| Compound | Space group | System | Functional | Remark | Result | measured |
|---|---|---|---|---|---|---|
| AuSbY(111) | F-43m, No. 216 | - | r²SCAN+rVV10 | - | surface energy 0.6 J/m2 | - |
| GaSb, doped with 10^18.1 cm⁻³ Si, grown at 520 °C with anion share 0 | - | - | Our DFT code (r²SCAN) | an upper limit | log10 of the compensating charge per cm³ 12 | - |
| BaLi2O2(103) | I4/mcm, No. 140 | - | DFT-r2SCAN | - | surface energy 0.6 J/m2 | - |
| LaSbSrTe | P4/mmm, No. 123 | - | r²SCAN+rVV10 | - | theoretical least direct gap 0.22 eV | - |
| Al5GeKSr | P4/nmm, No. 129 | - | r²SCAN+rVV10 | - | density 2.98 g/cm³; energy above competing phases 14 meV/atom; cohesive energy 3.46 eV/atom; states at Fermi level 0.26 per eV per atom | - |
| ClO4PaSn2 | P4/mmm, No. 123 | - | DFT-r2SCAN | - | static permittivity that screens a point charge 54.2 | - |
| ScTe2Tl | R-3m, No. 166 | - | r²SCAN+rVV10 | - | net moment 0.0 μB/atom | - |
| ThOSe | P4/nmm | (001) surface | PET-MAD | - | adsorption energy of whole H2O by a learned potential, which relaxed the structures -0.84 eV | - |
| AlLiO4Ti | P4_122, No. 91 | O-site F (F_{O}) | the study of a defect in HSE06 (on r²SCAN+rVV10's structures) | - | dopant donor level below the conduction-band bottom, by HSE06 0.63 eV | - |
| Sr-doped Al4Ga26In6N36 | - | - | HSE06 with charge correction, and PBE+U band edges corrected to HSE06 | - | level above the valence edge 0.9356 eV | - |
| Th2Sn | P63/mmc | - | DFT-PBE | - | net moment 0.0 μB/atom | - |
| BaSrIr4 | F-43m | - | DFT-PBE | - | net moment 0.0 μB/atom | - |
| Si: the Si(001) surface with 4 O and 1 H added, structure bd8baf | - | - | Our DFT code (PBEsol) | - | energy from the start -6.80 eV | - |
| BaAs4O7 | P6/mmm | - | optB86b-vdW | - | density 4.75 g/cm³; energy above competing phases 295 meV/atom | - |
| cubic (3C) SiC with aluminum doping of 10^19.3 cm⁻³, grown at 1350 °C, an anion share of 1 and a hydrogen pressure of 10^−1 bar | - | - | VASP (PBEsol with hybrid band edges) | hydrogen from H2 or its compound with the anion, whichever gives it the lower chemical potential | log10 of the holes per cm³ 19.21; acceptor level 0.0839 eV; log10 of the compensating charge per cm³ 16.93; supersaturation 0.270 eV | - |
| Ba2CaH6 | P-3 | - | DFT-r2SCAN | - | density 3.55 g/cm³; energy above competing phases 31 meV/atom; cohesive energy 2.86 eV/atom | - |
| BeF6Ni | P1, No. 1 | - | r²SCAN+rVV10 | - | net moment 0.0 μB/atom | - |
| N2O4Ta2Th | C2/m, No. 12 | - | DFT-HSE06 | - | theoretical least direct gap 4.07 eV | - |
| HfNa2S3 | C2/m, No. 12 | - | DFT-r2SCAN | - | volume 21 Å³/atom | - |
| BeK2O2 | P2_1/c, No. 14 | - | r²SCAN+rVV10 | - | density 2.55 g/cm³; energy above competing phases 22 meV/atom; cohesive energy 4.31 eV/atom | - |
| K3PO4 | Pnma | - | DFT-r2SCAN | - | theoretical band gap 4.8 eV | - |
| ScHfO2Br2 | Pmm2 | - | HSE06+D3 | - | energy of formation -2.6 eV/atom | - |
| O8ThW2 | I-4, No. 82 | - | rev-vdW-DF2 | - | volume 15 Å³/atom | - |
| HO–Si(NH)–O–Si–OH dimers at −1% strain | - | - | DFT-PBE | - | strain and crowding energy 0.52 eV per dimer; ionisation energy 4.47 eV | - |
| AuPbSn | P63mc | - | r²SCAN+rVV10 | - | volume 27 Å³/atom | - |
| GeOF2 | P21/c | (100) surface | r²SCAN+rVV10 | - | ionization energy 10.5 eV | - |
| Cu–Ti alloy (Ti content: 0.072%, crystallite size: 120 nm, grain boundary type: Σ5(100) twist) | - | - | PBE activation and segregation energies in a Korhonen-type stress, solute and void model | - | log10 of the lifetime in hours 2.34 | - |
| BiF5Na2 | Amm2, No. 38 | - | DFT-r2SCAN | - | theoretical band gap 4.6 eV | - |
| AlF4Tl | C2/c, No. 15 | - | DFT-r2SCAN | - | electronic permittivity by r2SCAN 2.82 | - |
| tiemannite (HgSe) | - | compare: structure | RPBE | - | volume in RPBE 32.06 Å³ per atom; formation energy in RPBE -0.062 eV per atom | volume 27.98 Å³/atom (diffraction), formation enthalpy -58.6 kJ/mol (sphalerite) |
| RbSb4O6I | P6/mmm | - | r²SCAN+rVV10 | - | energy of formation -1.4 eV/atom | - |
| LiY2Ru | Amm2 | (100) surface | r²SCAN+rVV10 | - | surface energy 0.8 J/m2 | - |